Simulation summary

At the PBEsol+D3(BJ)-ATM level, GaAlBN3 (No. 44) shows a theoretical direct gap Eg,dir of 3.329 eV. According to DD-RSH-CAM, Ba3MoO6 (C2/m) has a theoretical direct gap Eg,dir of 4.780 eV. According to HSE06 hybrid DFT, Mg3CdTe4 (P-43m) (-0.5% uniaxial strain along [111]) has a theoretical direct gap Eg,dir of 2.676 eV, an elastic strain energy of 0.145 meV/atom and a tension-positive uniaxial stress of -0.244 GPa. Measurements on Mg3CdTe4 (alloy, F-43m) find a band gap of 2.8 eV (film). At the DD-PBE0 level, ordered Cs0.5Rb0.5HTe (No. 6) shows a theoretical direct gap Eg,dir of 4.431 eV.